First-principles data

PBE run on ZnGeAs2 [P-4m2] finished: volume = 23.6 A^3/atom [expt.: ZnGeAs2 (I-42d): volume 22.40 Å³/atom (diffraction)]
GLLB-SC run on Ga2InP3 [I-4m2] finished: reciprocal of the direction-averaged inverse hole effective mass = 0.229 m_e
PBEsol run on ordered Cs0.75Rb0.25 [Fm-3m], +2% biaxial strain parallel to (111) finished: volume = 105.0 A^3/atom
PBE run on SrRbClI2 [P4/mmm], P = 4 GPa finished: softest optical mode frequency at q = 0 (negative if unstable) = -53.02 cm-1, relative permittivity εr (electronic contribution, averaged over directions) = 3.173, long-wavelength index of refraction (isotropic average) = 1.781, birefringence Δn (ne − no) = -0.076
HSE06@PBE run on ordered AgCl0.25I0.75 [P3m1] finished: calculated VBM–CBM gap = 2.04 eV
rVV10 run on Mo2Pt2SeTe7 [Pm] finished: ΔHf = -0.19 eV atom⁻¹
r2SCAN run on In5BN6 [P3m1] finished: ρ = 6.533 g/cm³, average distance from each atom to its closest neighbor = 2.012 angstrom, unit cell dimension a = 3.436 angstrom, c-axis lattice parameter = 16.63 angstrom, average distance from the In site to its 4 nearest neighbors = 2.137 angstrom
GFN1-xTB (tight binding) run on hcp Ru [P63/mmc], at 4 GPa finished: softest optical mode frequency at q = 0 (negative if unstable) = 164.2 cm-1
PBE run on CuPd2AuSn2 [P-3m1], at 2.5 GPa finished: mean density of states in a window of roughly ±0.2 eV centred on EF = 0.277 states/eV per atom
HSE06@PBE run on ordered GaTe0.5Se0.5 [P3m1], ε_biax = +1.6% in the (0001) plane, all other strains zero finished: calculated VBM–CBM gap = 0.69 eV [expt.: GaTe0.5Se0.5 (alloy, monoclinic, C2/m): band gap 1.8 eV (nanostructure, photoluminescence)]
LDA run on fcc Ti finished: C44 = 57.26 GPa, VRH Poisson's ratio = 0.374, longitudinal wave velocity of the polycrystalline aggregate = 5.790 km/s, polycrystalline transverse sound velocity = 2.594 km/s, ΘD (elastic) = 345.3 K [expt.: Ti (P63/mmc): Poisson's ratio 0.34 (>99% pure), longitudinal speed of sound 6070 m/s (298 K), transverse speed of sound 3.12 km/s (at room temperature), Debye temperature 425 K (calorimetric, low-temperature specific heat)]
HSE06 run on BaCaHf2O6 [P4mm] finished: calculated VBM–CBM gap = 4.97 eV
LDA run on ScTlF4 [P4/mmm] (remark: without LO-TO splitting) finished: highest-frequency Γ mode without LO–TO splitting = 560 cm-1
r2SCAN run on WMo3N2 [Cm], -4.5% biaxial strain in the (001) plane finished: unit cell dimension a = 8.729 angstrom, length of lattice vector b = 4.054 angstrom, c-axis lattice parameter = 8.657 angstrom, ρ = 11.84 g/cm³, average distance from each atom to its closest neighbor = 2.077 angstrom, shortest center-to-vertex distance in the Mo coordination polyhedron = 2.048 angstrom
PET-OMAD-S (machine-learned potential) run on GeHfCSn [P3m1] finished: G_VRH = 41.43 GPa, VRH Young's modulus = 109.1 GPa, C11 = 145.8 GPa, C12 = 65.32 GPa, C13 = 65.12 GPa, C33 = 229.8 GPa
PET-OMAD-S (machine-learned potential) run on TiZr3Hf3N7 [I4mm] finished: volume = 11.3 A^3/atom
PBE run on NaHgP [P63mc] finished: B0 = 36 GPa
PBEsol run on ZrCuSi2 [P4/nmm], -1% biaxial strain in the (001) plane finished: volume = 15.0 A^3/atom
HSE06@PBE run on ordered Ga0.5Al0.5N [P3m1], +2% biaxial strain parallel to (0001) finished: calculated VBM–CBM gap = 3.67 eV
LDA run on rock-salt GaAs [Fm-3m] finished: volume = 18.3 A^3/atom [expt.: GaAs (F-43m): volume 22.59 Å³/atom (diffraction)]
rSCAN run on ZrSiC2 [R3m], +1.6% uniaxial strain along [0001], other dimensions held finished: conduction-band effective mass = 0.51 m_e
RPBE run on Pt3W [I4/mmm], -2.25% biaxial strain parallel to (001) finished: mean density of states in a window of roughly ±0.2 eV centred on EF = 0.602 states/eV per atom, average vF = 4.947 10⁵ m/s, strain energy per atom = 17.97 meV per atom, average in-plane normal stress (+ tensile, − compressive) = -9.096 GPa
PBE+U run on Ni3Mn4LiO12 [R-3] finished: ΔHf = -1.55 eV atom⁻¹
LDA run on HfTa3Si4 [Pm] finished: volume = 15.1 A^3/atom
PET-OMat-S (machine-learned potential) run on SmNaS2 [P4/mmm] finished: volume = 23.1 A^3/atom
PBEsol run on ReWO6 [Pmma], +2% [100] uniaxial strain finished: unit cell dimension a = 5.440 angstrom, length of lattice vector b = 3.771 angstrom, c-axis lattice parameter = 10.53 angstrom, ρ = 7.165 g/cm³, average distance from each atom to its closest neighbor = 1.881 angstrom, shortest center-to-vertex distance in the W coordination polyhedron = 1.886 angstrom
optB88-vdW run on In [I4/mmm] finished: mean density of states in a window of roughly ±0.4 eV centred on EF = 0.490 states/eV per atom, maximum zone-centre phonon frequency ω_max of the modelled cell = 86.51 cm-1
PBE+D3(BJ) run on 1T'-TaTe2 [C2/m], +2.4% biaxial strain parallel to (001) finished: unit cell dimension a = 14.84 angstrom, length of lattice vector b = 3.692 angstrom, c-axis lattice parameter = 9.226 angstrom, ρ = 9.203 g/cm³, average distance from each atom to its closest neighbor = 2.749 angstrom, shortest center-to-vertex distance in the Te coordination polyhedron = 2.674 angstrom [expt.: TaTe2 (C2/m): a = 14.76, b = 3.63, c = 9.32 Å (X-ray diffraction at room temperature, on the paper's own axes); unstrained TaTe2 (C2/m): density 9.4 g/cm³]
PBE+U run on Rb2NaFeF6 [Fm-3m] finished: maximum site-projected spin moment = 4.420 μ_B
MACE-MPA-0 (machine-learned potential) run on ordered Hf0.25Zr0.75Se2 [P-43m] (remark: without LO-TO splitting) finished: highest-frequency Γ mode without LO–TO splitting = 215 cm-1
PET-MAD-S 1.6+D3(BJ) (machine-learned potential) run on marcasite-type RuP2 finished: softest optical mode frequency at q = 0 (negative if unstable) = 168.4 cm-1
SevenNet-l3i5 (machine-learned potential) run on Tl2Pb3O5F2 [I4/mmm] finished: softest optical mode frequency at q = 0 (negative if unstable) = -193.0 cm-1